Simulation summary

[r2SCANh] rhombohedral Mg2Hg2ZnTe5 in R3m, 12% unlike-species pairs, R3m ordering: calculated band gap Eg = 0.98 eV
[r2SCAN+rVV10] triclinic C2H7N3S2 in P-1, P = 3 GPa (remark: doubtful: the cell may not be fully relaxed): calculated band gap Eg = 1.52 eV
[HISS] trigonal LaMnSbO6 in P312, P = 3 GPa: calculated band gap Eg = 4.95 eV
[GLLB-SC] tetragonal K2NaGeOF5 in I4mm: calculated band gap Eg = 7.07 eV
[LDA] tetragonal Ge2TeSe in P4/mmm, uniaxial strain ∥ [110]: +0.5%: calculated band gap Eg = 0.00 eV
[GFN1-xTB (tight binding)] orthorhombic B7N3P3As in Imm2, P = 4 GPa: calculated band gap Eg = 1.86 eV
[PBEsol+DMFT] tetragonal HfZrNb2Ga2 in I4mm: calculated band gap Eg = 0.00 eV
[MGGAC] monoclinic ZrPtSe3Te in Cm, P = 0.5 GPa: calculated band gap Eg = 0.00 eV
[r2SCAN] tetragonal RuAl2 in I4/mmm, ε = +2% along [110], all other strain components zero: calculated band gap Eg = 0.00 eV; vs observed: unstrained RuAl2 (Fddd): band gap 0.3 eV (polycrystal, 95% dense, Arrhenius fit of resistivity above 500 K)
[r2SCAN] trigonal PtCo2Pd in P3m1: calculated band gap Eg = 0.00 eV
[HSE06+D3] C12H4P2Se2 in P-1: calculated band gap Eg = 1.39 eV
[HSE06] tetragonal Ba3ZnP2O in P4/mmm, P = 1.5 GPa: calculated band gap Eg = 1.13 eV
[OFR2] monoclinic NiTlSe in C2/m: calculated band gap Eg = 0.00 eV
[r2SCAN] rhombohedral LaIrH6 in R-3m: calculated band gap Eg = 3.01 eV
[PBEsol] orthorhombic Ba4AgAuO6 in Cmcm, P = 5 GPa: calculated band gap Eg = 1.76 eV
[HISS] cubic Ti4Nb4Mo4CoCu3 in P-43m: calculated band gap Eg = 0.00 eV